Calculated properties

Crystal & Space group & Case & Method & Remark & Result & expt. \\
\hline
LiSrP & P4/nmm & - & DFT (PBEsol) & - & calculated Eg 0.70 eV & - \\
FrInO₂ & I-42d & +2% [100] uniaxial strain, lateral dimensions fixed & SCAN+rVV10 & - & strain-induced change in total energy 2.498 meV/atom; longitudinal stress in uniaxial tension (+) or compression (−) 2.122 GPa & - \\
Li₂SrTe₂ & P-3m1 & - & mBEEF & - & electron band mass 0.62 m_0 & - \\
NbNi₂ & Cmcm & +1.6% equibiaxial strain in (001) & DFT (PBEsol) & - & electronic DOS in a window of about ±0.2 eV centered on the Fermi energy 0.950 states/eV per atom; direction-averaged in-plane stress σip (positive for tension) 3.698 GPa & - \\
Zr2Pd & I4/mmm & on the lattice of Ti2Pd & r2SCAN-L & - & calculated Eg 0.00 eV & - \\
CaMg₂Sb₂ & P-3m1 & pressure: 6 GPa & DFT (PBEsol) & - & elastic stiffness c33 94.78 GPa; elastic stiffness c44 40.73 GPa; νH 0.284; speed of sound (longitudinal, polycrystalline) 4.993 km/s; shear sound speed (polycrystalline) 2.744 km/s; Debye characteristic temperature from elastic data 311.8 K & CaMg2Sb2 (P-3m1) at ambient pressure: longitudinal speed of sound 4.33 km/s (polycrystal), transverse speed of sound 2.716 km/s (polycrystal) \\
Mn₂FeAl & P4/mmm & fixed Mn₂FeGa cell & LDA (VWN) & - & magnetization M 1.31 Bohr magnetons per atom & - \\
ThCr2Si2-type LaCo₂P₂ & - & pressure: 4 GPa & hybrid DFT (HSE06) & - & calculated Eg 0.00 eV & LaCo2P2 (I4/mmm) at ambient pressure: band gap 0 eV (a metal, no gap) \\
Ta₇Mo & P4/mmm & - & DFT (r2SCAN) & - & room-temperature resistivity 15.5 μΩ cm & - \\
Y₃AgAu₂Cu₃In₃ & Imm2 & - & DFT (r2SCAN) & - & mean atomic volume 19.6 Å³ per atom & - \\
SnSi11 & P-4m2 & - & GFN1-xTB (tight binding) & - & mean atomic volume 22.7 Å³ per atom & - \\
GeSi₅ & I-4m2 & - & hybrid DFT (HSE06) & - & calculated minimum vertical band gap 1.208 eV & - \\
Cu₂SiS₃ & Cmc2₁ & +0.75% equibiaxial strain in (010) & r2SCAN-L & - & mean atomic volume 17.7 Å³ per atom & - \\
Ta₈MnMo & P-1 & - & DFT (r2SCAN) & - & a-axis lattice constant 5.418 Å; b lattice parameter 5.423 Å; unit-cell parameter c 6.347 Å; calculated density 15.57 g/cm^3; ⟨dNN⟩ 2.716 Å; shortest Mn–X distance (X in the first shell) 2.712 Å & - \\
ordered Cd₀.₇₅Hg₀.₂₅S₀.₇₅Se₀.₂₅ & Pm & - & DFT (PBEsol) & - & calculated Eg 0.36 eV & - \\
ordered In₀.₂₅Al₀.₇₅As₀.₅Sb₀.₅ & R3m & pressure: 3 GPa & DFT (PBEsol) & - & lowest Γ-point phonon frequency excluding acoustic modes (imaginary reported as negative) 36.20 cm-1 & - \\
YN (yttrium nitride) & P6₃/mmc & - & DFT (PBEsol) & - & elastic stiffness c33 302.9 GPa; elastic stiffness c44 99.53 GPa; νH 0.333 & - \\
Rb2LiTlCl6 & Fm-3m & - & r2SCAN+D4 & without LO-TO splitting & maximum zone-center phonon frequency (no LO-TO splitting) 286 cm-1 & - \\
LaPt4Pd & F-43m & - & revTPSS & - & calculated Eg 0.00 eV & - \\
HfTi2In3 & P-3m1 & - & MS-B86bl & doubtful: it includes the strain energy of another functional's geometry & heat of formation -0.09 eV atom⁻¹ & - \\
YSc₂InN₄ & I4/mmm & +2% [110] uniaxial strain, lateral dimensions fixed & evGW0@r2SCAN & - & calculated minimum vertical band gap 1.723 eV & - \\
thortveitite-type indium disilicate & - & - & DD-r2SCANH & - & calculated Eg 6.33 eV & - \\
Y2Cu6B & Fm-3m & - & DFT (PBEsol) & - & electronic DOS in a window of about ±0.2 eV centered on the Fermi energy 0.679 states/eV per atom & - \\
CaPd₂Ag₄ & I4/mmm & - & SOGGA & - & B0 112 GPa & - \\
ordered Hf₀.₅Ti₂.₅In & Cmmm & - & PET-OMAD-S (machine-learned potential) & - & B0 106 GPa & - \\
β-vanadium(V) oxide & - & ε_[100] = +1.2%, uniaxial & HSE06+D3(BJ) & - & calculated minimum vertical band gap 3.396 eV; strain-induced change in total energy 0.736 meV/atom; longitudinal stress in uniaxial tension (+) or compression (−) 1.690 GPa & unstrained V2O5 (Pmmn): smallest direct gap 2.3 eV (powder, diffuse reflectance) \\
NbMo & Imma & - & r2SCAN-L & - & mean atomic volume 16.9 Å³ per atom & - \\
Ca₂HgO₃ & R-3m & - & DFT (PBEsol) & - & lowest Γ-point phonon frequency excluding acoustic modes (imaginary reported as negative) 94.28 cm-1; relative permittivity εr (electronic contribution, averaged over directions) 4.308; orientation-averaged phonon thermal conductivity at 300 K 8.456 W/(m·K); lattice thermal conductivity perpendicular to the c axis at 300 K 8.018 W/(m·K); lattice thermal conductivity parallel to c (300 K) 9.332 W/(m·K); average κL at 300 K (isotopically pure) 8.564 W/(m·K) & - \\
BaYCuSe₃ & Cmcm & -1% equibiaxial strain in (001) & DFT (r2SCAN) & - & lowest Γ-point phonon frequency excluding acoustic modes (imaginary reported as negative) 50.48 cm-1; relative permittivity εr (electronic contribution, averaged over directions) 6.757; polarization-averaged long-wavelength refractive index 2.599 & - \\
RbNa2H3 & Immm & -0.75% uniaxial strain along [001] & PET-MAD-S 1.6 (machine-learned potential) & - & mean atomic volume 17.8 Å³ per atom & - \\
LaSc₃S₄ & Pm-3m & - & DFT (r2SCAN) & without LO-TO splitting & maximum zone-center phonon frequency (no LO-TO splitting) 378 cm-1 & - \\
SrZnOTe & P6₃mc & +1.5% equibiaxial strain in (10-10) & DFT (r2SCAN) & - & lowest Γ-point phonon frequency excluding acoustic modes (imaginary reported as negative) 37.40 cm-1; relative permittivity εr (electronic contribution, averaged over directions) 5.421; polarization-averaged long-wavelength refractive index 2.328 & - \\